Task: estimate the HSE06 result for a two-dimensional (2D) nanosheet of ordered GeS0.5Se0.5.
Answer: calculated smallest valence-to-conduction band gap at the same k-point 1.446 eV

Task: estimate the MACE-MPA-0+D3(BJ) (machine-learned potential) result for trigonal PtS2 (P-3m1) (ε = +3% along [1-100], all other strain components zero) (remark: doubtful: it relaxed to a cell whose proportions differ from the given one's by over 8%).
Answer: lowest zone-center optical phonon frequency (negative if imaginary) 273.2 cm⁻¹

Task: estimate the rev-vdW-DF2 result for tetragonal TiH2.
Answer: near-Fermi-level density of states (DOS, window half-width ≈ 0.2 eV) 0.397 states/eV per atom

Task: estimate the LDA result for hexagonal MoSeTe (P6_3mc).
Answer: C13 14.82 GPa, C33 55.03 GPa, C44 20.79 GPa and ν (Hill average) 0.208

Task: estimate the GW (G0W0 from PBEsol) result for monoclinic NaLiAl2O4 (C2/m) (shear strain of +3.6% between the [001] and [010] directions).
Answer: calculated band-gap energy 8.32 eV

Q: What does PBEsol give for monoclinic ordered Si0.5Ge0.5 (P2_1/m) (+1.2% (001) biaxial strain) (remark: doubtful)?
A: The me* is 0.15 m_e.

Task: estimate the HSE06@PBE result for SnSiO4 (P21/c).
Answer: calculated smallest valence-to-conduction band gap at the same k-point 3.851 eV

Task: estimate the PBEsol result for AlN (P-6m2).
Answer: average volume per atom 8.9 Å³/atom
As measured, AlN (P63mc) has a volume of 10.43 Å³/atom (diffraction).

Q: What does PBE+D3(BJ) give for trigonal Bi3TeSe2 (P-3m1) (+3% equibiaxial strain in (0001), other strain components zero)?
A: The energy difference ΔE with respect to the unstrained lattice is 16.22 meV/atom and the mean in-plane normal stress in the tension-positive convention is 2.799 GPa.

Q: What does revPBE give for cubic BaZrO3 (ε = +2.4% along [111], all other strain components zero)?
A: The energy difference ΔE with respect to the unstrained lattice is 6.880 meV/atom and the stress along the uniaxial loading direction (positive for tension) is 5.932 GPa.

Task: estimate the PBEsol result for cubic V3InN4 (Pm-3m) (remark: not the ground state).
Answer: E_form -0.52 eV per atom

Q: What does SevenNet-l3i5 (machine-learned potential) give for monoclinic InAlO3 (Cm)?
A: The average volume per atom is 11.6 Å³/atom.

Q: What does PBE give for tetragonal Zr4FeP (P4/mcc)?
A: The maximum site-projected spin moment is 0.000 μ_B.

Q: What does PBE+D3(BJ) give for AlAsO4 (P3221)?
A: The me* is 0.62 m_e.

Q: What does SCAN give for tetragonal Ni3Ag4 (I4/mmm) (fixed Ni3Cu4 cell)?
A: The calculated band-gap energy is 0.00 eV.

Q: What does r²SCAN give for a two-dimensional (2D) nanosheet of CaSn3O4 (isotropic in-plane strain of +1%) (remark: doubtful)?
A: The EA is 3.10 eV.

Q: What does PBE give for orthorhombic ZnSiO3 (Imm2) (uniaxial strain ε = -1% along [010])?
A: The hole effective mass (harmonic mean over directions) is 0.967 m_e, the energy difference ΔE with respect to the unstrained lattice is 0.857 meV/atom and the stress along the uniaxial loading direction (positive for tension) is -2.679 GPa.

Task: estimate the PBE+D3(BJ) result for orthorhombic SiC3 (Pmm2) (external pressure of 2 GPa).
Answer: unit-cell parameter a 2.807 Å, b-axis lattice constant 6.176 Å, c-axis length 5.104 Å, ρ_calc 2.406 g/cm3, average distance from each atom to its closest neighbor 1.550 Å and minimum first-shell coordination distance d_min of C 1.343 Å

Q: What does GFN1-xTB (tight binding) give for trigonal ordered In0.375Ga0.625P (P3m1)?
A: The Hill shear modulus is 33.73 GPa, the isotropic Young's modulus in the Voigt–Reuss–Hill (VRH) scheme is 87.39 GPa, the C11 is 116.5 GPa, the C12 is 48.31 GPa, the C13 is 40.45 GPa and the C33 is 152.3 GPa.

Task: estimate the MACE-MPA-0 (machine-learned potential) result for trigonal HfMoCN (P3m1) (remark: without LO-TO splitting).
Answer: top zone-centre optical mode 484 cm⁻¹

Task: estimate the MACE-MPA-0 (machine-learned potential) result for L12 TaIr3 (Pm-3m) (remark: without LO-TO splitting).
Answer: top zone-centre optical mode 167 cm⁻¹

Q: What does EDIP (force field) give for 14H-SiC (+1.5% (10-10) biaxial strain)?
A: The average volume per atom is 10.6 Å³/atom.
Experiment gives unstrained SiC (P3m1) a volume of 10.35 Å³/atom (diffraction).

Q: What does PBE give for zinc-blende SnC (F-43m)?
A: The calculated smallest valence-to-conduction band gap at the same k-point is 0.584 eV.

Q: What does HSE06 give for monoclinic YAl2Cu3O6 (C2/m)?
A: The calculated smallest valence-to-conduction band gap at the same k-point is 3.488 eV.